GeTiO4 (space group P2_1/c) by PET-OMAD-S+D3(BJ) (machine-learned potential) -> mean atomic volume 9.7 Å3/atom
NbCrN (space group P4/nmm), +2% [001] uniaxial strain by OFR2 -> mean atomic volume 11.1 Å3/atom; vs observed: unstrained NbCrN (P4/nmm): volume 11.36 Å³/atom (diffraction)
FeCu5Pt2 (space group I4/mmm) by PBEsol (remark: not the ground state) -> mean atomic volume 12.4 Å3/atom
CsScSe2 (space group R3m) by PET-OMat-S (machine-learned potential) -> mean atomic volume 29.8 Å3/atom
AlBP2 (space group R3m), -1% [0001] uniaxial strain by PET-OMat-S (machine-learned potential) -> mean atomic volume 16.1 Å3/atom
RuIr3 (space group Pm-3m) by vdW-DF3-opt2 -> mean atomic volume 14.1 Å3/atom
CaLuZn (space group I4mm) by r2SCAN+SOC -> mean atomic volume 26.6 Å3/atom
Ti4ZrCu (space group P4/mmm) by LDA -> mean atomic volume 16.1 Å3/atom